Calculated properties

Pt3In (space group #65) by HSEsol+SOC => volume per atom 15.8 A^3/atom; vs observed: Pt3In (Pm-3m): volume = 15.86 Å³/atom (diffraction)
Pb2CdS2Se (space group #139) by PET-MAD-S 1.6 (machine-learned potential) => volume per atom 25.5 A^3/atom